Computed values

Within r2SCAN, a (100)-oriented surface of AsSTh (P4/nmm) (7.9 Å film) is found to have an electron affinity of 3.94 eV.
Within PBEsol, a two-dimensional structure of In4SSe2Te (remark: doubtful) is found to have an electron affinity of 4.29 eV.
A (11-20)-oriented surface of BeS3Te2Zn4 (R3m) (3.9 Å film) was studied in EV93, where its electron affinity equals 2.51 eV.
Within HISS, a (11-20)-oriented surface of AsB4P2Sb (R3m) (6.7 Å film) is found to have an electron affinity of 4.48 eV.
A two-dimensional structure of Hf5S7Se3 (Cm) (2 layers) was studied in PBEsol, where its electron affinity equals 5.24 eV.
A (010)-oriented surface of AlNbO7Sc2 (Cm) (13.3 Å film) was studied in vdW-DF3-opt1, where its electron affinity equals 2.74 eV.
Within HLE17, the (100) surface of Na2AgPO4 (I-42m) (12.1 Å film) is found to have an electron affinity of 4.40 eV.
Experimentally, OZn (P63mc) has an electron affinity of 4.38 eV ((11-20) face). Within LDA, a (11-20)-oriented surface of OZn (R3m) (4.8 Å film) is found to have an electron affinity of 4.05 eV.
A (110)-oriented surface of S4SnTi (Imma) (5.0 Å film) was studied in r2SCAN, where its electron affinity equals 5.08 eV.
Within r2SCAN, the (110) surface of USeTe (Pnma) (3.7 Å film) is found to have an electron affinity of 4.93 eV.
A (010)-oriented surface of BrN3Pb (Pnma) (4.2 Å film) was studied in PBEsol, where its electron affinity equals 3.51 eV.
A (001)-oriented surface of CaF6Ti (Fm-3m) (12.3 Å film) was studied in SOGGA, where its electron affinity equals 4.44 eV.
A (10-10)-oriented surface of F6PbZn (R-3) (7.6 Å film) was studied in HSE06, where its electron affinity equals 7.61 eV.
Within PBEsol, a (100)-oriented surface of BiOS (I4/mmm) (3.9 Å film) is found to have an electron affinity of 3.59 eV.
Within HSE06, a (11-20)-oriented surface of Br6SnZr (R-3) (17.1 Å film) is found to have an electron affinity of 4.69 eV.
Within HSE06, a (110)-oriented surface of AuSbTe (C2/c) (4.2 Å film) is found to have an electron affinity of 3.77 eV.